Q: What does PET-OMat-S (machine-learned potential) give for CoNi3Si4 (space group R3)?
A: The volume per atom is 11.2 A^3/atom.

Task: estimate the SCAN result for TaNb3Si3Ge (space group Pm, No. 6) (+2.4% axial strain in the [001] direction).
Answer: density of states within about 0.2 eV of the Fermi energy 0.411 states/eV per atom

Q: What does HSE06 hybrid DFT give for zinc-blende InN?
A: The computed electronic band gap is 0.40 eV.
As measured, it has a band gap of 0.61 eV (zincblende, direct).

Q: What does DFT-LDA give for Sc2Ni2N3Cl3 (space group P-6m2, No. 187)?
A: The largest on-site spin moment is 0.805 μ_B.

Q: What does DFT (PBE) give for MoO2 (space group I4/m, No. 87)?
A: The formation energy per atom is -1.68 eV per atom.
Measurements on MoO2 (P21/c) find a formation enthalpy of -588 kJ/mol (298 K).

Q: What does HSE06@PBE give for MgZnSe2 (space group P63mc)?
A: The computed minimum vertical band gap is 2.491 eV.

Task: estimate the GFN1-xTB (tight binding) result for W3MoSSe7 (space group P3m1) (+2% biaxial strain in the (0001) plane).
Answer: hole effective mass (harmonic mean over directions) 0.713 m_0, strain energy Es 8.712 meV/atom and mean in-plane stress σ∥ (positive = tensile) 3.608 GPa

Q: What does MACE-MPA-0 (machine-learned potential) give for Ti3WSi4 (space group Pmmm, No. 47)?
A: The polycrystalline shear modulus in the Voigt-Reuss-Hill approximation is 55.05 GPa and the Hill Young's modulus EH is 149.2 GPa.

Q: What does DFT-LDA give for SrMn2P2 (space group P-3m1, No. 164)?
A: The net spin moment is 0.48 Bohr magnetons per atom.

Task: estimate the r2SCAN+rVV10 result for Ta5Nb (space group P2/m) (+0.5% biaxial strain in the (001) plane).
Answer: density of states within about 0.2 eV of the Fermi energy 1.242 states/eV per atom

Task: estimate the r2SCAN meta-GGA result for Hf3TiNb2N6 (space group C2/m, No. 12).
Answer: volume per atom 11.0 A^3/atom

Task: estimate the MACE-MPA-0 (machine-learned potential) result for TiPtSi2 (space group P4/mmm, No. 123) (constrained to the TiNiSi2 lattice).
Answer: C44 91.14 GPa, polycrystalline Poisson's ratio ν (Hill average) 0.406, longitudinal sound velocity vl (polycrystalline) 6.953 km/s, S-wave velocity of the polycrystalline material 2.762 km/s and Debye temperature from elastic wave velocities 401.1 K

Task: estimate the SevenNet-l3i5 (machine-learned potential) result for SiPb (space group I-4m2, No. 119).
Answer: volume per atom 25.6 A^3/atom

Q: What does rigid-ion Morse (force field) give for Sn2GeSiO8 (space group Cmm2, No. 35) (remark: without LO-TO splitting)?
A: The highest phonon wavenumber at q = 0 (without LO–TO splitting) is 943 cm-1.

Q: What does EAM (force field) give for TaWMo2 (space group P2/m, No. 10) ((001) in-plane biaxial strain of +2%)?
A: The strain energy Es is 17.39 meV/atom and the mean in-plane stress σ∥ (positive = tensile) is 8.381 GPa.

Task: estimate the PET-OMat-S (machine-learned potential) result for Ag2TaSbO6 (space group R-3, No. 148) (+3.6% shear, axes [1-100] and [0001]).
Answer: strain energy Es 3.807 meV/atom and shear component of the stress tensor 2.693 GPa

Q: What does HSE06+D3(BJ) give for NaCuO (space group I4/mmm, No. 139)?
A: The computed electronic band gap is 2.63 eV.

Q: What does PET-MAD-S 1.6+D3(BJ) (machine-learned potential) give for NaHS (space group P2_1/m, No. 11) (+1.8% shear, axes [001] and [010])?
A: The lowest zone-centre optic mode frequency (negative when imaginary) is 79.95 cm-1.

Task: estimate the PET-OMat-S (machine-learned potential) result for Eu2HgBi (space group Fm-3m, No. 225).
Answer: volume per atom 31.8 A^3/atom

Task: estimate the WC result for Bi2RuAlO6 (space group Fm-3m, No. 225).
Answer: computed electronic band gap 0.00 eV

Q: What does DFT (PBE) give for SrBiSbO6 (space group P312)?
A: The lowest zone-centre optic mode frequency (negative when imaginary) is 104.5 cm-1, the mean electronic dielectric constant ε∞ is 4.053 and the n∞ (orientational average) is 2.013.

Q: What does HSE06@PBE give for ordered Sr0.5Ca0.5F2 (space group P4/mmm, No. 123)?
A: The computed minimum vertical band gap is 8.902 eV.

Task: estimate the PBE+D3(BJ) result for WS2 (space group P63/mmc).
Answer: volume per atom 17.4 A^3/atom
Experimentally, WS2 (P63/mmc) has a volume of 17.68 Å³/atom (diffraction).

Q: What does DFT-LDA give for MgCd2ZnS4 (space group R3m)?
A: The volume per atom is 22.4 A^3/atom.